Ta (Im-3m), -1.5% biaxial strain in the (001) plane / EAM (force field) / average volume per atom: 17.8 Å³/atom [lab value: unstrained Ta (Im-3m): volume 18.06 Å³/atom (diffraction)]
Nb3Ru2Al (P4/mmm) / DFT-PBEsol / intrinsic resistivity at 300 K: 41.9 μΩ cm
NbW3 (#221) / PET-OMAD-S (machine-learned potential) (remark: without LO-TO splitting) / highest Γ-point phonon frequency: 238 cm-1
B1 ZrC, under 3 GPa pressure / PET-OMAD-S (machine-learned potential) / average volume per atom: 12.6 Å³/atom [lab value: ZrC (Fm-3m) at ambient pressure: volume 12.98 Å³/atom (298 K, diffraction)]
anatase TiO2, under 1.5 GPa pressure / DFT-PBEsol / lowest Γ-point phonon frequency excluding acoustic modes (imaginary reported as negative): 144.2 cm-1 / Tr(κ_L)/3 at 300 K: 9.964 W m-1 K-1 / κ_ph(300 K) perpendicular to the c axis: 11.96 W m-1 K-1 / lattice contribution to the c-axis thermal conductivity at 300 K: 5.965 W m-1 K-1 / directionally averaged lattice thermal conductivity at 300 K without isotope scattering: 9.996 W m-1 K-1 [lab value: TiO2 (I41/amd): thermal conductivity 13.9 W/(m K) (film, 345 nm, in the basal plane, 295 K, beam-offset time-domain thermoreflectance), thermal conductivity 4.3 W/(m K) (film, 345 nm, along c, 295 K, time-domain thermoreflectance); TiO2 (anatase, I41/amd): thermal conductivity 5.7 W/(m K) (300 nm polycrystalline sputtered film, through-thickness, electrical conductivity below 3 S/m, pulsed light heating thermoreflectance)]
wurtzite CdTe / DFT-PBEsol / elastic stiffness constant C33: 71.27 GPa / elastic stiffness constant C44: 11.81 GPa / Hill-averaged Poisson ratio: 0.351 / longitudinal acoustic velocity (polycrystalline average): 3.216 km/s / speed of sound (shear waves, polycrystal): 1.540 km/s / Θ_D (elastic): 158.8 K [lab value: CdTe (F-43m): Poisson's ratio 0.4, Debye temperature 161 K (calorimetric, low-temperature heat capacity); CdTe (zincblende, F-43m): longitudinal speed of sound 3.4 km/s (300 K), transverse speed of sound 1.7 km/s (300 K)]
CaCN2 (#166), (0001) in-plane biaxial strain of +1.5%, no out-of-plane cell relaxation / DFT-PBEsol / mean nearest-neighbour distance: 1.544 Å / minimum first-shell coordination distance d_min of C: 1.236 Å / longest C–neighbour distance in the first coordination sphere: 1.236 Å
HfTi2B6 (#166) / DFT-PBEsol / speed of sound (shear waves, polycrystal): 6.079 km/s / Θ_D (elastic): 957.7 K
ScAl2N3 (#156), under uniaxial strain of +1% in the [0001] direction / DFT-PBEsol / arithmetic mean of the Voigt and Reuss shear moduli: 58.98 GPa / Young's modulus (Voigt–Reuss–Hill average): 158.8 GPa / elastic stiffness constant C11: 307.1 GPa / elastic stiffness constant C12: 113.6 GPa / elastic stiffness constant C13: 84.66 GPa
VFeBi (F-43m) / DFT-PBEsol / density: 10.44 g/cm3 / mean nearest-neighbour distance: 2.536 Å / length of lattice vector a: 5.857 Å / average Bi-site bond length (4 nearest neighbors): 2.536 Å
Ti2CSn MAX phase / DFT-PBEsol / density: 6.463 g/cm3 / mean nearest-neighbour distance: 2.325 Å / length of lattice vector a: 3.140 Å / c-axis lattice parameter: 13.63 Å / average Ti-site bond length (3 nearest neighbors): 2.123 Å [lab value: density 6.36 g/cm³, a = 3.16, c = 13.68 Å]
WTiN (#31) / DFT-PBEsol / bulk modulus: 288 GPa
BeTe (#216), (001) biaxial strain, ε = +0.8% / PET-MAD-S 1.6 (machine-learned potential) / average volume per atom: 22.9 Å³/atom
Zr2RuN (#194) / DFT-r2SCAN / density of states within about 0.2 eV of the Fermi energy: 0.347 states/eV per atom / arithmetic mean of the Voigt and Reuss shear moduli: 87.58 GPa / Young's modulus (Voigt–Reuss–Hill average): 229.0 GPa / elastic stiffness constant C11: 336.5 GPa / elastic stiffness constant C12: 111.1 GPa / elastic stiffness constant C13: 125.8 GPa
AlBP2 (#156) / PET-OMAD-S (machine-learned potential) / lowest Γ-point phonon frequency excluding acoustic modes (imaginary reported as negative): 52.51 cm-1
c-BP / MACE-MPA-0 (machine-learned potential) / average volume per atom: 11.6 Å³/atom [lab value: volume 11.68 Å³/atom (diffraction)]
InScN2 (#156) / DFT-PBEsol (remark: without LO-TO splitting) / highest Γ-point phonon frequency: 561 cm-1
InGaN2 (#156), (0001) biaxial strain, ε = +1.2% / GLLB-SC / hole effective mass (harmonic mean over directions): 0.276 mₑ
CdZnSSe (#160) / DFT-PBEsol / average volume per atom: 23.4 Å³/atom
Na2HgO2 (#139), (001) biaxial strain, ε = -1.5% / PBE+D3 (remark: doubtful) / hole effective mass (harmonic mean over directions): 1.887 mₑ
LiAsF6 (#148) / PET-OMAD-S (machine-learned potential) / bulk modulus: 16 GPa
Zr3NbN4 (#123) / DFT-r2SCAN / E_form: -1.73 eV/atom
W2N (#141) / DFT-PBEsol / lowest Γ-point phonon frequency excluding acoustic modes (imaginary reported as negative): 107.8 cm-1
LiCu2Al (#225), in the unit cell of LiAg2Al / DFT (LDA) / elastic stiffness constant C44: 47.28 GPa / Hill-averaged Poisson ratio: 0.196 / longitudinal acoustic velocity (polycrystalline average): 3.940 km/s / speed of sound (shear waves, polycrystal): 2.424 km/s / Θ_D (elastic): 325.4 K
B2NP (#38), under uniaxial strain of -1.5% in the [100] direction / PBE+D3(BJ) / arithmetic mean of the Voigt and Reuss shear moduli: 79.93 GPa / Young's modulus (Voigt–Reuss–Hill average): 207.2 GPa / strain energy per atom: 3.450 meV/atom / axial stress under uniaxial loading (tensile positive): -7.054 GPa / Hill-averaged Poisson ratio: 0.296
PtBiSe (#198) / PET-OMAD-S (machine-learned potential) / arithmetic mean of the Voigt and Reuss shear moduli: 35.06 GPa / Young's modulus (Voigt–Reuss–Hill average): 94.22 GPa / elastic stiffness constant C11: 154.1 GPa / elastic stiffness constant C12: 73.64 GPa / elastic stiffness constant C44: 31.99 GPa / Hill-averaged Poisson ratio: 0.344
YGaN2 (#115) / DFT-PBEsol / Θ_D (elastic): 340.4 K
hexagonal-diamond Ge (#194) / GFN1-xTB (tight binding) / calculated energy gap: 0.00 eV
TaVN (#156) / DFT-PBEsol / Θ_D (elastic): 506.2 K
WC-type TaC (#187) / DFT-PBEsol / density: 14.12 g/cm3 / mean nearest-neighbour distance: 2.258 Å / length of lattice vector a: 3.027 Å / c-axis lattice parameter: 2.859 Å / average C-site bond length (6 nearest neighbors): 2.258 Å [lab value: TaC (cubic, Fm-3m): density 14.5 g/cm³ (293 K)]
rock-salt RbF (#225), under 3 GPa pressure / DFT (LDA) / average volume per atom: 19.2 Å³/atom [lab value: RbF (Fm-3m) at ambient pressure: volume 22.43 Å³/atom (diffraction)]
wurtzite ZnSe (P63mc) / DFT-PBEsol / lowest Γ-point phonon frequency excluding acoustic modes (imaginary reported as negative): 54.66 cm-1 / Tr(κ_L)/3 at 300 K: 16.64 W m-1 K-1 / κ_ph(300 K) perpendicular to the c axis: 16.49 W m-1 K-1 / lattice contribution to the c-axis thermal conductivity at 300 K: 16.95 W m-1 K-1 / directionally averaged lattice thermal conductivity at 300 K without isotope scattering: 17.39 W m-1 K-1 [lab value: ZnSe (F-43m): thermal conductivity 19 W/(m K) (300 K), thermal conductivity 18 W/(m K) (300 K, CVD material), thermal conductivity 18 W/(m K) (polycrystal, CVD)]